First-principles data

According to r2SCAN+rVV10, SnBi$_6$Sb$_2$Se (space group C2, monoclinic) has a theoretical density of 8.64 g/cm³, a cohesive energy (E$_{coh}$) of 2.75 eV per atom and a density of states at the Fermi level of 0.03 per eV per atom. At the r²SCAN level, the (107) facet of intermetallic WMo$_2$Tc$_3$Al (space group P4/mmm, tetragonal) shows a vacuum work function of 4.73 eV. At the GGA-PBEsol level, the (112) facet of intermetallic TiMnCo$_4$Zn$_2$ (space group P4/mmm, tetragonal) shows a vacuum work function of 4.65 eV. At the r²SCAN level, the (114) facet of Li$_8$Cr$_3$Si$_6$F$_6$ (space group I4/mmm, tetragonal) shows a surface energy σ of 0.89 J m⁻². According to r2SCAN+rVV10, intermetallic Rb$_3$AgAu$_3$ (space group Cmcm, orthorhombic) has a volume of 30.9 Å³ per atom. According to GGA-PBEsol, the (01$\bar{1}$5) facet of niobium nitride (NbN) (space group R$\bar{3}$m, rhombohedral) has a vacuum work function of 3.65 eV. In experiments on NbN (phase not stated), the work function is 3.92 eV. At the HSE level, Ca$_2$Ge$_7$O$_{16}$ (space group P$\bar{4}$b2, tetragonal) shows an enthalpy of formation of -2.00 eV per atom. At the HSE level, lutetium yttrium carbide (Lu$_3$YC$_3$) (space group R3c, rhombohedral) shows a calculated direct band gap of 1.18 eV. According to HSE, CrB2P4 (space group P63/mmc) has a calculated band-gap energy of 0.53 eV. At the r2SCAN+rVV10 level, TiO(SeO$_3$) (space group P2$_1$2$_1$2$_1$, orthorhombic) shows a decomposition energy ΔE$_d$ (compound minus competing phases) of 31 meV per atom. At the phonons at Γ and the response to a field (r2SCAN+rVV10) level, TlIn3S3 (space group Pnnm) (temperature: 600, bands: hse06, carriers: holes, doping: 19) shows a total (electronic + ionic) dielectric constant passed to AMSET of 19.6 and a polar phonon effective energy ħω_eff of 23 meV. According to r²SCAN, Cs4HgGa2SiTe8 (space group Cc) has a magnetic moment of 0.00 μB per atom. According to r2SCAN+rVV10, Mg6As3P (space group P-3m1) has a bulk modulus B of 61 GPa. According to r²SCAN, Cs3Bi2V3O12 (space group P63) has a volume of 19.9 Å³ per atom. According to phonons alone in PBEsol, at 300 K, LiMgTi$_2$TaC$_2$O$_3$ (space group R3m, rhombohedral) has an electron MFP at room temperature of 6.7 nm. According to r2SCAN+U+rVV10, calcium titanium chloride (CaTiCl$_6$) (space group P321, trigonal) has a volume of 25.4 Å³ per atom. According to HSE, MgAu2O4 (space group I41/a) has a calculated direct band gap of 2.95 eV. At the r2SCAN+rVV10 level, the (331) facet of cesium potassium arsenide (CsK$_2$As) (space group Fm$\bar{3}$m, cubic) shows a surface energy σ of 0.33 J m⁻². At the r²SCAN level, the (101) facet of zinc antimonide (ZnSb$_2$) (space group I4$_1$/amd, tetragonal) shows a vacuum work function of 4.70 eV. According to r2SCAN+rVV10, RbAsCl$_6$ (space group F$\bar{4}$3m, cubic) has a max. AOFM for longitudinal acoustic waves of 135.39 10⁻¹⁵ s³/kg, a max. Brillouin FOM (n⁷p²/ρv) of 894 10⁻⁹ m² s/kg, a pressure derivative of the average refractive index (dn/dP) of 79.17 10⁻³ per GPa and a maximum stress-optic constant C of 44.43 per TPa. According to r2SCAN+U, the (111) facet of ZnFeO(PO$_4$) (space group Cc, monoclinic) (remark: perhaps lowered by a distortion) has a surface energy σ of 0.88 J m⁻². At the r²SCAN level, ordered ScSe$_{0.5}$S$_{0.5}$ (space group R$\bar{3}$m, rhombohedral) (spin-orbit: if heavy) shows an electrical resistivity due to phonon scattering at room temperature in the direction of highest conductivity (r²SCAN plus any spin-orbit coupling correction) of 36.92 μΩ-cm, a resistivity along the most resistive direction divided by that along the least resistive (r²SCAN, any spin-orbit correction included) of 2.61, a r2SCAN Ziman electron-phonon resistivity at 77 K, SOC-corrected where applicable of 7.13 μΩ-cm, a (1/ρ)(dρ/dT) of the phonon-limited resistivity at room temperature in r2SCAN with any SOC correction of 0.364 % per K, a Drude relaxation time at room temperature (r2SCAN, with any spin-orbit correction) of 7.1 fs and a Drude plasma frequency from r2SCAN, SOC-corrected where applicable of 3.85 eV. At the an index that was given by hand level, barium yttrium sulfide (BaY$_2$S$_4$) (space group Pnma, orthorhombic) (gap: HSE06, wavelength: 193, period: 100, width: 30, height: 150) (remark: with an index that was given by hand) shows a WGP transmission T (λ = 193 nm) of 28 %, a film n at 193 nm of 2.21 and an extinction coefficient κ of the film at a wavelength of 193 nm of 1.17. At the r2SCAN+U level, aluminum chromium vanadium oxide (AlCrV$_2$O$_8$) (space group C2/m, monoclinic) shows a largest site-resolved magnetic moment of 2.40 μB, a saturation magnetisation μ_0M_s of 0.00 T and an energy gain of the FM state over the most stable alternative spin configuration of -1 meV per magnetic atom. At the r2SCAN+rVV10 level, CsGaS$_2$-mC16 shows a magnetic moment of 0.00 μB per atom. At the Boltzmann transport at a constant relaxation time (r2SCAN's bands fitted to HSE06's, with spin-orbit coupling) level, β-Li$_3$N (space group P6$_3$/mmc, hexagonal) (temperature: 300, bands: hse06, doping: 19) shows a Seebeck coefficient at room temperature and a hole concentration of 10¹⁹ cm⁻³ in the constant relaxation time approximation of 452 μV K⁻¹, a m*$_{cond}$ (10¹⁹ holes/cm³, 300 K) of 1.88 mₑ, a N$_v$*K* for 10¹⁹ holes/cm³ at room temperature of 2.4, a peak thermoelectric power factor (PF) for holes at room temperature with a constant relaxation time of 10 fs of 13.5 μW/(cm K²), a best-axis power factor S²σ at optimal hole doping at room temperature for a relaxation time of 10 fs of 17.0 μW/(cm K²) and a thermoelectric power factor (PF) anisotropy ratio, best/worst axis, with hole doping optimised for the best axis (T = 300 K) of 2.6. According to r²SCAN, TaWC (space group P3m1) has a theoretical density of 15.93 g/cm³, a decomposition energy ΔE$_d$ (compound minus competing phases) of 98 meV per atom, a cohesive energy (E$_{coh}$) of 8.21 eV per atom and a density of states at the Fermi level of 0.32 per eV per atom. According to r2SCAN+U+rVV10, tantalum vanadium oxide (TaVO$_5$) (space group Cc, monoclinic) has a volume of 11.0 Å³ per atom. In the lab, TaVO5 (Pnma) shows a volume of 16.19 Å³/atom (diffraction). At the r²SCAN level, LiCu2PSe4 (space group I-42m) shows a volume of 21.2 Å³ per atom. According to rev-vdW-DF2, thallium lead oxide (Tl$_2$Pb$_2$O$_3$) (space group I2$_1$3, cubic) has an enthalpy of formation of -0.88 eV per atom. According to r2SCAN+D4, Pt6SbAsTe2 (space group P-6m2) has an enthalpy of formation of -0.22 eV per atom. At the r²SCAN level, lithium copper zinc silicide (Li$_4$CuZnSi$_2$) (space group P$\bar{4}$m2, tetragonal) shows a volume of 12.8 Å³ per atom.